Within PBE+D3(BJ), the (110) facet of 3C-SiC (H-passivated thin film, t = 9.3 Å) is found to have a calculated smallest direct gap of 2.031 eV. Experimentally, bulk SiC (cubic, F-43m) has a smallest direct gap of 6.0 eV (300 K).
Within DFT-PBEsol, the (110) facet of chalcopyrite AgGaSe2 (slab thickness = 8.4 Å) is found to have a calculated smallest direct gap of 1.409 eV. In experiments on bulk AgGaSe2 (I-42d), the band gap is 1.83 eV.